{"compound": "CdScAsSe", "space_group": "R3m", "method": "HSE06", "computed direct band gap [eV]": 2.819}
{"compound": "RbNaCdS2", "space_group": "I-4m2", "method": "TASK", "computed direct band gap [eV]": 3.067}
{"compound": "orthorhombic BaSi₂", "space_group": "Pnma", "method": "r2SCAN+D4", "computed direct band gap [eV]": 1.155, "measured": "BaSi2 (Pnma): smallest direct gap 1.39 eV (film, 500 nm, 295 K, direct absorption edge from photocurrent spectrum)"}
{"compound": "In₂ScGaN₄", "space_group": "Cm", "method": "HSE06", "computed direct band gap [eV]": 2.727}
{"compound": "Al₂GaBSb₄", "space_group": "R3m", "method": "HSE12", "remark": "doubtful", "computed direct band gap [eV]": 0.276}
{"compound": "SrHOI", "space_group": "P63mc", "system": "at 1.5 GPa", "method": "B3LYP+SOC", "computed direct band gap [eV]": 4.793}
{"compound": "LiNbO3-type TiMgO₃", "space_group": "R3c", "method": "PBEsol", "computed direct band gap [eV]": 3.601, "measured": "TiMgO3 (R-3): band gap 3.7 eV (298 K)"}
{"compound": "GaAl₄As₂Bi₃", "space_group": "I4̄m2", "system": "on the lattice of GaAl4As2Sb3", "method": "HSE06", "computed direct band gap [eV]": 0.971}